Computed values

Ga2SeTe, 2D sheet, two layers, parallel, Se over a hollow by HSE06@PBE -> computed smallest direct gap 1.581 eV
MnFe2Ni [Pmmm] by SevenNet-0 (machine-learned potential) -> B_0 149 GPa
BiSbSe2Te, 2D sheet by r2SCAN+D3(BJ) -> conduction band minimum below the vacuum level 4.58 eV
HfN4Pb2Ti [No. 26], 2 + 2 superlattice by DFT (PBEsol) -> θ_D from the mean sound velocity 262.4 K
Cs2V2I3Br3 [P-6m2], 1 + 1 superlattice by PET-OMat-S+D3(BJ) (machine-learned potential) -> θ_D from the mean sound velocity 120.7 K
NTaTi [No. 65] by LAK -> D(E) averaged from about 0.4 eV below to about 0.4 eV above E_F 0.512 states/eV per atom
AlGaNa2O4 [No. 164] by HSE06@PBE -> computed bandgap energy 2.78 eV
AlGaSb2 [P3m1] by MACE-MPA-0 (machine-learned potential) -> atomic volume 29.9 Å³/atom
In2SeTe, 2D sheet, two layers, turned 180°, Se over Te by optB88-vdW -> computed bandgap energy 0.66 eV
BaO6SrZr2 [No. 123] by PBE0@PBE -> computed bandgap energy 5.77 eV
AgAuNb2Sc2 [No. 8] by DFT (PBE) -> mean nearest-neighbour (NN) distance of niobium for a coordination number of 12 3.009 Å
Tl2TeCl6 [Fm-3m] by r2SCAN meta-GGA -> atomic volume 28.9 Å³/atom [experiment: volume = 28.68 Å³/atom (diffraction)]
GeHf2O8Si [No. 82] by r2SCAN meta-GGA (remark: doubtful) -> hole eff. mass (directional harmonic avg.) 1.468 mₑ
AgAuNbSc2Ta [No. 8], 2 + 2 superlattice by DFT (PBE) -> mean nearest-neighbour (NN) distance of niobium for a coordination number of 12 3.009 Å, mean nearest-neighbour (NN) distance of tantalum for a coordination number of 12 3.000 Å
MoSi2Ti [No. 187] by WC -> atomic volume 14.6 Å³/atom
Au2B4C4InLi [No. 164], 2 + 2 superlattice by rVV10 -> calculated density 7.103 g/cm^3, average distance from each atom to its closest neighbor 1.951 Å, lattice parameter a 2.765 Å, length of lattice vector c 42.85 Å, mean nearest-neighbour (NN) distance of lithium for a coordination number of 12 2.362 Å, mean nearest-neighbour (NN) distance of indium for a coordination number of 12 2.942 Å